DFT-PBEsol predicts that the sodium dysprosium sulfide NaDyS₂ (#166) (ε_biax = -1% in the (112̄0) plane) has a lowest q = 0 optical phonon frequency ν_opt (minus sign if imaginary) of 124.9 cm^-1.

DFT-r2SCAN gives the Ca-Y-Ir compound CaYIr₄ (#216) a volume per atom of 17.8 Å³ per atom.

DFT-PBEsol predicts that hcp Ru (P63/mmc) has a volume per atom of 13.3 Å³ per atom. Experiment gives Ru (P63/mmc) a volume of 13.55 Å³/atom (diffraction).

PET-OMat-S (machine-learned potential) predicts that MgTe (F-43m) (on the lattice of MnTe) (remark: without LO-TO splitting) has a top zone-centre optical mode of 246 cm^-1. In the lab, unstrained MgTe (phase not stated) shows a zone-centre TO phonon of 235 cm⁻¹ (300 K, Raman spectroscopy).